Simulation summary

OFR2 run on ReIr5 (Cmmm), +3% biaxial strain in the (001) plane finished: volume per atom = 14.7 Å^3/atom
PET-OMAD-S (machine-learned potential) run on L12 Ag3In, +0.5% uniaxial strain along [111] finished: frequency of the lowest Γ-point optical mode (negative values denote imaginary frequencies) = 88.91 cm-1
LDA run on Ba2AlTaO6 (barium aluminum tantalate) (#225), at 2 GPa (remark: without LO-TO splitting) finished: maximum zone-center phonon frequency (no LO-TO splitting) = 810 cm-1
rSCAN run on RuRh2Al4 (#65) (remark: doubtful: it includes the strain energy of another functional's geometry) finished: formation energy = -0.85 eV/atom
GGA-PBEsol run on AlGaTa2O8 (Cm) (remark: doubtful) finished: orientationally averaged effective hole mass (harmonic average) = 2.924 m₀
r2SCAN+D3(BJ) run on Sn3TeS3Se2 (#8) finished: average distance from the Sn site to its 6 nearest neighbors = 2.683 Å
r2SCAN+D3(BJ)-ATM run on In2Al2PAs3 (#160), +1.12% shear strain between [1-100] and [11-20] finished: strain energy per atom = 0.396 meV per atom, τ_shear = 0.460 GPa
GGA-PBEsol run on PbCdS2 (#166) finished: volume per atom = 22.5 Å^3/atom
HSE run on PtPd3 (#139) finished: calculated VBM–CBM gap = 0.00 eV
LDA run on GaAlBiSb (#9) (remark: doubtful: it includes the strain energy of another functional's geometry) finished: excess enthalpy over a mechanical mixture of I-42d GaAlBi2 and I-42d GaAlSb2 = 3.031 meV per atom
GGA-PBEsol run on ScInAl2O6 (#164) finished: frequency of the lowest Γ-point optical mode (negative values denote imaginary frequencies) = 110.0 cm-1, one-third of the trace of the high-frequency dielectric tensor = 4.048, orientationally averaged refractive index in the long-wavelength limit = 2.012, optical birefringence (extraordinary minus ordinary) = -0.070
SevenNet-0 (machine-learned potential) run on Ti3CO8 (#1) finished: formation energy = -2.52 eV/atom
PET-MAD-S 1.6 (machine-learned potential) run on LaPtSn (#187), -1.2% biaxial strain in the (11-20) plane finished: volume per atom = 25.2 Å^3/atom; vs experiment: unstrained LaPtSn (Pnma): volume = 23.63 Å³/atom (diffraction)
MACE-MPA-0 (machine-learned potential) run on MgAg2SiSSe3 (#8) finished: formation energy = -0.54 eV/atom
SCAN+rVV10 run on TaMo7 (#123) (remark: doubtful) finished: density of electronic states g(E) within roughly 0.2 eV on either side of the Fermi level = 0.476 states/eV per atom
PET-MAD-S 1.6 (machine-learned potential) run on Mo2WB6 (#166) finished: compression modulus = 182 GPa
PET-MAD-S 1.6 (machine-learned potential) run on KLaPo2 (P63/mmc) finished: frequency of the lowest Γ-point optical mode (negative values denote imaginary frequencies) = 23.09 cm-1
GGA-PBEsol run on L12 Pt3Sn (Pm-3m), +2% biaxial strain in the (001) plane finished: volume per atom = 16.3 Å^3/atom; vs experiment: unstrained Pt3Sn (Pm-3m): volume = 16.00 Å³/atom (diffraction)
GGA-PBEsol run on SnZn4Se5 (#44) finished: calculated VBM–CBM gap = 0.75 eV
MVS run on BaSeI (#71) (remark: doubtful) finished: orientationally averaged effective hole mass (harmonic average) = 2.645 m₀
r²SCAN run on Al2SiSe (#122) finished: formation energy = -0.37 eV/atom
GGA-PBEsol run on Ga2AlAsTe3 (Cm) finished: elastic Debye temperature θ_D = 234.3 K
DD-RSH-CAM run on CaSr3S4 (#123), +3% biaxial strain in the (100) plane, other dimensions held finished: calculated minimum vertical band gap = 4.320 eV
r2SCAN+rVV10+SOC run on Sn4SiGe3 (R3m) finished: density of electronic states g(E) within roughly 0.2 eV on either side of the Fermi level = 0.093 states/eV per atom
HSE run on Hf2Rh (#140) finished: calculated VBM–CBM gap = 0.00 eV; vs experiment: Hf2Rh (Ti2Ni type, Fd-3m): band gap = 0 eV (a metal, no gap)
r²SCAN run on Cs2Al2As2S (#12), at 6 GPa finished: volume per atom = 25.6 Å^3/atom
PET-MAD-S 1.6 (machine-learned potential) run on wurtzite magnesium selenide finished: volume per atom = 26.4 Å^3/atom
GGA-PBEsol run on TaCr7 (#139) finished: elastic stiffness coefficient c33 = 475.4 GPa, elastic stiffness coefficient c44 = 89.50 GPa, Voigt-Reuss-Hill Poisson ratio ν_VRH = 0.313, isotropic aggregate V_P = 6.633 km/s, transverse acoustic velocity v_T in polycrystalline form = 3.460 km/s, elastic Debye temperature θ_D = 503.6 K
r²SCAN run on AgZn3InO5 (P1) finished: effective mass of electrons = 0.12 m₀
PET-MAD-S 1.6 (machine-learned potential) run on ZnLaYAl (#216) finished: modulus of rigidity (Hill average) = 29.31 GPa, VRH-averaged elastic modulus E = 74.56 GPa, elastic stiffness coefficient c11 = 81.09 GPa, elastic stiffness coefficient c12 = 41.24 GPa, elastic stiffness coefficient c44 = 37.95 GPa, Voigt-Reuss-Hill Poisson ratio ν_VRH = 0.272
rMS-RPBEl run on Pt2AgZn (P4/mmm) (remark: doubtful) finished: ⟨v_F⟩ = 9.301 10⁵ m/s
GGA-PBEsol run on Sn2Si3C4Ge (#156), +0.5% uniaxial strain along [11-20] finished: volume per atom = 14.4 Å^3/atom